r²SCAN gives Ta2NiRh (space group P4mm, #99) a volume of 15.1 Å3/atom.
r²SCAN predicts that A15 Mo3Os has a shear elastic modulus of 128 GPa, a modulus of elasticity of 337 GPa, a ν of 0.32, a calculated density of 12.9 g/cm3, an inverse volume compressibility of 306 GPa and a universal anisotropy index (5G_V/G_R + K_V/K_R − 6) of 0.32. Experimentally, it has a density of 13.1 g/cm³ (approximate).
r²SCAN predicts that Tm6Ni2Sn (space group Immm, #71) has a heat of formation of -0.46 eV/atom.
r²SCAN predicts that Zr3NiGe3 (space group C2/m, #12) has an average QTAIM charge of Zr of 1.41 e, an average QTAIM charge of Ni of -0.71 e and an average QTAIM charge of Ge of -1.17 e.
r²SCAN gives La2BiAsO6 (space group Cmc21, #36) a heat of formation of -2.50 eV/atom.
r²SCAN gives Y4NiAl12 (space group Im-3m, #229) an average QTAIM charge of Y of 1.34 e, an average QTAIM charge of Ni of -2.75 e and an average QTAIM charge of Al of -0.22 e.
r²SCAN gives Sc4Ru3Al (space group R-3m, #166) a bulk resistivity times mean free path along the axis where the product is largest of 16.5 ×10⁻¹⁶ Ω m².
r²SCAN gives Sc3HfCu4 (space group R-3m, #166) a density of states at the Fermi energy of 0.70 per eV per atom.
r²SCAN gives Sc2NiGe2 (space group C2/m) a Curie temperature of 131 K, a T_MF of 200 K, a Weiss constant θ of 200 K and a total magnon bandwidth W_mag of 254 meV.
r²SCAN gives NdNiSi2 (space group Cmcm, #63) a reflectivity for light of wavelength 450 nm of 46 %, a reflectivity for light of wavelength 550 nm of 48 %, a reflectivity for light of wavelength 633 nm of 50 % and a reflectivity for light of wavelength 650 nm of 50 %.
r²SCAN predicts that hemimorphite (Zn4Si2O7(OH)2·H2O) has a heat of formation of -1.88 eV/atom. As measured, it has a formation enthalpy of -3865 kJ/mol for Zn4Si2H4O10 (298.15 K, melt solution calorimetry).
r²SCAN predicts that Fe3Ir (space group Pmmn, #59) has a bulk resistivity times mean free path along the axis where the product is largest of 21.0 ×10⁻¹⁶ Ω m².
r²SCAN+U shifted to the HSE06 gap predicts that BaMn2O3 (space group Immm, #71) has a direct absorption edge (α = 1 μm⁻¹) of 3.35 eV, a calculated onset energy in excess of the band gap E_g of 0.67 eV, a direct absorption edge (α = 10 μm⁻¹) of 4.59 eV, a direct absorption coefficient at 589 nm of 0.00 per μm and a photovoltaic efficiency limit of a 0.5 μm film from direct optical transitions of 1.8 %.
r²SCAN gives Hf2RhSi2 (space group P4/mbm) a real dielectric function ε_1(633 nm) of 13 and an imaginary permittivity ε″ at 633 nm of 24.
r²SCAN gives HfPtAl (space group P-62c, #190) an elastic stiffness C11 of 266 GPa, an elastic stiffness C12 of 109 GPa, an elastic stiffness C13 of 161 GPa, an elastic stiffness C33 of 190 GPa and an elastic stiffness C44 of 106 GPa.
r²SCAN+rVV10 gives Ba(AsF6)2 (space group P1, #1) an elastic stiffness C24 of -0.1 GPa, an elastic stiffness C25 of 2.1 GPa, an elastic stiffness C26 of -0.1 GPa, an elastic stiffness C34 of -2.1 GPa, an elastic stiffness C35 of -1.4 GPa and an elastic stiffness C36 of 1.0 GPa.
r²SCAN+U gives Sr11LaFe6Mo6O36 (space group P1) a bulk modulus K of 166 GPa.
r²SCAN gives CuInGa (space group P4/nmm, #129) a real dielectric function ε_1(633 nm) of -6.8 and an imaginary permittivity ε″ at 633 nm of 39.
r²SCAN predicts that TiNF (space group P4/nmm) has a V_zz(Ti) of 3.03 ×10²¹ V/m², a quadrupole asymmetry parameter for titanium of 0.00, a magnitude of the Ti quadrupole coupling constant of 18.1 MHz, a frequency of the uppermost Ti NQR line of 3.88 MHz, a V_zz(N) of -1.70 ×10²¹ V/m² and a quadrupole asymmetry parameter for nitrogen of 0.00.
r²SCAN+rVV10 predicts that C8H9BCuF6N4 (space group P4/nbm, #125) has a volume of 10.4 Å3/atom.
r²SCAN gives Y3Rh2 (space group P4/mbm, #127) a density of states at the Fermi energy of 0.58 per eV per atom.
r²SCAN gives MoNi4 (space group I4/m) an elastic stiffness C11 of 349 GPa, an elastic stiffness C12 of 185 GPa, an elastic stiffness C13 of 211 GPa, an elastic stiffness C33 of 330 GPa, an elastic stiffness C44 of 141 GPa and an elastic stiffness C66 of 116 GPa.
r²SCAN predicts that Zr2Pd9In (space group I4mm, #107) has a reflectivity for light of wavelength 450 nm of 61 %, a reflectivity for light of wavelength 550 nm of 61 %, a reflectivity for light of wavelength 633 nm of 58 % and a reflectivity for light of wavelength 650 nm of 57 %.
r²SCAN predicts that ZrTi2Zn (space group P4/mmm, #123) has a Zr 4d electron count per atom (filled states) of 3.5, an occupied Zr 4d band center relative to the Fermi level of -1.43 eV, a Ti 3d electron count per atom (filled states) of 3.0, an occupied Ti 3d band center relative to the Fermi level of -1.13 eV, a Zn 3d electron count per atom (filled states) of 9.9 and an occupied Zn 3d band center relative to the Fermi level of -6.85 eV.